First-principles data

Crystal & Space group & Method & V/N [Å³/atom] & measured \\
\hline
TiCs$_{2}$S$_{5}$ & P2$_{1}$ & r2SCAN+rVV10 & 31 & - \\
VTmTeO$_{6}$ & P-42$_{1}$m & r2SCAN+rVV10 & 13 & - \\
Ir$_{7}$Zr$_{4}$As$_{6}$ & Im-3m & PBE & 17 & - \\
Ti$_{2}$Rb$_{2}$O$_{5}$ & C2/m & PBE & 17 & - \\
Ni$_{2}$MgO$_{4}$ & I4$_{1}$/amd & r2SCAN+U & 10 & - \\
EuSO4·H2O & P1 & r²SCAN & 12 & - \\
Ga$_{2}$Hf$_{3}$ & P4/mbm & PBE & 19 & - \\
orthorhombic Bi$_{2}$Se$_{3}$ & Pnma & PBE & 31 & volume 28.11 Å³/atom (diffraction) \\
AuNaH$_{2}$ & R-3m & r²SCAN & 14 & - \\
Mg$_{2}$Y$_{3}$N$_{4}$Cl & P3m1 & r²SCAN & 15 & - \\
Ir$_{3}$Hf$_{2}$Y & P4/mmm & r²SCAN & 18 & - \\
Fe$_{2}$RbF$_{6}$ & Imma & PBE & 16 & Fe2RbF6 (Pnma): volume 14.78 Å³/atom (296 K, diffraction) \\
Li$_{3}$PSe$_{4}$ & I-43m & HSEsol & 20 & - \\
NaSrLuCl6 & R3 & PBE & 31 & - \\
Mo$_{2}$TlCsF$_{6}$ & C2 & r2SCAN+U & 19 & - \\
BaMnON & P31 & r2SCAN+rVV10 & 17 & - \\
BiRaCs & P4/nmm & PBE & 59 & - \\
MnCrO4 & P21/c & r²SCAN & 9 & MnCrO4 (Cmcm): volume 12.84 Å³/atom (298 K, diffraction) \\
MnSeO$_{4}$ & Cmcm & r2SCAN+rVV10 & 13 & MnSeO4 (Pnma): volume 13.39 Å³/atom (diffraction) \\
Be$_{4}$FeMn & F-43m & r²SCAN & 9 & - \\
2-MnP$_{4}$ & - & r2SCAN+rVV10 & 14 & volume 14.61 Å³/atom (diffraction) \\
Mn$_{16}$O$_{31}$ & Amm2 & r2SCAN+U & 10 & - \\
ThB$_{4}$C$_{2}$ & I4/mmm & r²SCAN & 9 & - \\
SbO$_{2}$ & Pna2$_{1}$ & r2SCAN+rVV10 & 13 & volume 12.83 Å³/atom (diffraction) \\